Calculated properties

SrRh₆As₄ (P-6m2)
functional: r2SCAN, from the optical spectrum
ħω_p (Drude): 3.02 eV

(010)-oriented Nb₂Pd surface (Fmmm)
functional: r2SCAN
E_surf: 2.26 J/m^2

Bi2O2(BO3) (Cmc21)
functional: r2SCAN
ΔE_f: -1.58 eV/atom

BaAu₃Cd₂ (Cmcm)
functional: r2SCAN
atomic volume: 24.9 Å^3/atom

In₅SnSb₃Te (C222₁)
functional: HSE06
theoretical E_g (direct): 0.36 eV

BaSr2MgSi2O8 (P-3m1)
functional: r2SCAN
ρ: 4.71 g/cm^3
energy relative to competing phases: -16 meV per atom
cohesive energy per atom: 6.08 eV/atom

V₆RhSi (Pm-3)
functional: Meep, on r2SCAN
ER of the wire-grid polarizer (WGP) at 193 nm: 17.4 dB
wire-grid polarizer transmittance at 193 nm: 32 %

(001)-oriented NbBr₄ surface (C2/m)
functional: r2SCAN+rVV10
valence band maximum below the vacuum level: 6.46 eV

Ba2Zr7O16 (R-3)
functional: r2SCAN
high-frequency relative permittivity: 4.60
min. optical phonon freq.: 96 1/cm
highest Γ-point phonon frequency including LO–TO splitting: 758 1/cm

3R-CuGaO₂
functional: r2SCAN+U
theoretical E_g (direct): 2.71 eV
theoretical E_gap with SO coupling: 1.61 eV
lab value: band gap = 2.55 eV (powder, optical absorption); CuGaO2 (Pna21): band gap = 1.47 eV (powder, diffuse reflectance absorption edge)

SrNdGaO4 (I4mm)
functional: r2SCAN
atomic volume: 13.0 Å^3/atom

(021)-oriented Sr₂ZnSbP surface (Cmc2₁)
functional: r2SCAN
remark: may be polar
E_surf: 0.77 J/m^2